First-principles data

Ge3SiO8 (space group P2/m) by SevenNet-l3i5 (machine-learned potential) → V/N 9.3 Å3/atom
BaCuTiO4 (space group I4mm), at 2 GPa by MACE-MPA-0 (machine-learned potential) → V/N 12.9 Å3/atom
Hf₂VCN₂ (space group Imm2), -4.5% (010) biaxial strain by PBEsol (remark: not the ground state; doubtful) → V/N 10.0 Å3/atom
PbMgSSe (space group R3m), under 2 GPa by r²SCAN+rVV10 → V/N 26.0 Å3/atom
ordered In₀.₂₅Al₀.₇₅P₀.₅As₀.₅ (space group Pmm2), uniaxially strained by +1.6% along [100] by GFN1-xTB (tight binding) → V/N 22.8 Å3/atom
NiMn (space group Amm2), under 15 GPa by rev-vdW-DF2 → V/N 10.1 Å3/atom; vs experiment: NiMn (P4/mmm) at ambient pressure: volume 11.89 Å³/atom (diffraction)
Mg3Cu3As4 (space group P-43m) by PET-OMat-S (machine-learned potential) → V/N 20.3 Å3/atom
cubic LaH₃ by PBE → V/N 10.8 Å3/atom
Rb (space group Im-3m), uniaxially strained by +1% along [001] by r²SCAN+D3(BJ) → V/N 92.3 Å3/atom; vs experiment: unstrained Rb (Im-3m): volume 88.14 Å³/atom (77 K, diffraction)
SnTe₂ (space group Fd-3m), -3% (001) biaxial strain by PBE+D3(BJ) → V/N 30.9 Å3/atom
ordered Mg₀.₂₅Zn₀.₇₅S₀.₅Se₀.₅ (space group P3m1) by PBE+D3 → V/N 21.8 Å3/atom
ordered W₀.₅Mo₀.₅Ru₃ (space group P-6m2), -1.5% (11-20) biaxial strain by MACE-MPA-0 (machine-learned potential) → V/N 14.2 Å3/atom